{"formula": "karrooite (magnesium dititanate)", "sg": "No. 63", "xc": "r2SCAN meta-GGA", "elastic stiffness c33 [GPa]": 269, "elastic stiffness c44 [GPa]": 82.4, "elastic stiffness c66 [GPa]": 55.3}
{"formula": "Td-tungsten(IV) telluride", "measured": "formation enthalpy = -38 kJ/mol (single crystal, 298.15 K, fluorine combustion calorimetry)", "xc": "r²SCAN, corrected for spin-orbit coupling", "ΔH_f [eV/atom]": -0.10}
{"formula": "B2 thallium monobromide", "measured": "C44 = 7.54 GPa (single crystal)", "xc": "r²SCAN0", "elastic stiffness c33 [GPa]": 42.3, "elastic stiffness c44 [GPa]": 8.5, "elastic stiffness c66 [GPa]": 8.5}
{"formula": "strontium gallium sulfide", "sg": "No. 70", "xc": "r²SCANh", "ion-clamped dielectric constant": 4.66}
{"formula": "YBCO (Ba2YCu3O7)", "xc": "optB86b-vdW", "remark": "the same as without the splitting, since it is a metal in optB86b-vdW", "highest phonon frequency as q → 0 including the nonanalytic term [cm⁻¹]": 577}
{"formula": "Cs2AgBiCl6 double perovskite", "sg": "Fm-3m", "measured": "C44 = 8.6 GPa (give or take 1, at 293 K, by Brillouin light scattering, on a single crystal)", "xc": "AM05", "elastic stiffness c33 [GPa]": 36.4, "elastic stiffness c44 [GPa]": 8.0, "elastic stiffness c66 [GPa]": 8.0}
{"formula": "wurtzite magnesium telluride", "measured": "volume = 33.00 Å³/atom (diffraction)", "xc": "revPBE+D3", "mean atomic volume [Å^3/atom]": 32.4}
{"formula": "tetragonal CeC2", "sg": "I4/mmm", "xc": "r²SCANh", "remark": "in its own antiferromagnetic order", "total magnetic moment per atom [μ_B/atom]": 0.00}
{"formula": "BiRbGeS4", "sg": "No. 14", "xc": "revTPSS", "ΔH_f [eV/atom]": -0.70}
{"formula": "austenitic GaMnNi2", "measured": "a = 5.825 Å (L2_1, 298 K)", "xc": "vdW-DF3-opt2", "cell parameter a [Å]": 5.758}
{"formula": "ZnCs2Ge3Se8", "sg": "No. 19", "measured": "a = 7.576, b = 12.619, c = 17.654 Å (293 K, diffraction, on the paper's own axes)", "xc": "r²SCAN+rVV10", "cell parameter a [Å]": 7.578, "length of lattice vector b [Å]": 12.493, "c lattice constant [Å]": 17.674}
{"formula": "m-lanthanum orthovanadate", "xc": "PBEsol, harmonic, on the crystal relaxed again in that", "highest phonon frequency as q → 0 including the nonanalytic term [cm⁻¹]": 928}
{"formula": "hexagonal La2O3", "sg": "P-3m1", "measured": "a = 3.93, c = 6.139 Å (powder X-ray diffraction)", "xc": "r²SCAN+D4", "cell parameter a [Å]": 3.929, "c lattice constant [Å]": 6.097}
{"formula": "cadmium metasilicate", "sg": "No. 14", "measured": "formation enthalpy = -1189 kJ/mol (monoclinic, 298 K)", "xc": "BLYP", "ΔH_f [eV/atom]": -2.18}
{"formula": "orthorhombic praseodymium scandium oxide", "measured": "PrScO3 (Pnma): static permittivity = 29 (film, along b, microwave microscopy)", "xc": "r²SCAN+D3", "static dielectric constant": 23.2}
{"formula": "BaNiF4", "sg": "Cmc21", "xc": "RPBE", "ΔH_f [eV/atom]": -2.73}